PBE0 gives ferroelectric LiNbO3 a heat of formation of -2.68 eV atom⁻¹. Experiment gives LiNbO3 (R3c) a formation enthalpy of -1338 kJ/mol.

r2SCAN, of the electrons alone gives InOBr (space group Pmmn, no. 59) a linear birefringence of 0.205 and a refractive index of 1.962.

r2SCAN+rVV10 predicts that CsClF (space group I4/mmm, no. 139) has a ρ of 3.73 g cm⁻³, a ΔE vs. competing phases of -7 meV per atom and an E_coh per atom of 3.07 eV atom⁻¹.

DFT (r2SCAN) predicts that TlNi2S3 (space group R-3m, no. 166) has a cell volume per atom of 19.5 Å^3/atom.

r2SCAN+rVV10 gives Cu2ZnSnS4 (space group I-4) a heat of formation of -0.57 eV atom⁻¹. As measured, it has a formation enthalpy of -468 kJ/mol, or -0.606 eV per atom (at 298 K, by reaction calorimetry from simple sulphides).

Boltzmann equation in PET-MAD, on a structure that the potential relaxed and DFT didn't gives layered hexagonal MgMoN2 (temperature: 300) an off-diagonal share of the lattice thermal conductivity at room temperature in an MLIP-based BTE calculation of 0.0 %, a relative contribution of four-phonon processes to the scattering of heat-carrying modes at room temperature, from the Boltzmann transport equation with a machine-learned potential of 2 % and a κ-weighted median phonon MFP (MLIP, BTE, 300 K) of 59.7 nm.

hybrid DFT (HSE06) gives AgTiO2F perovskite a computed energy gap of 2.71 eV.

hybrid DFT (HSE06) predicts that Ba3In2O5F2 (space group I4/mmm, no. 139) (remark: without LO-TO splitting) has a highest-frequency Γ mode without LO–TO splitting of 689 cm-1.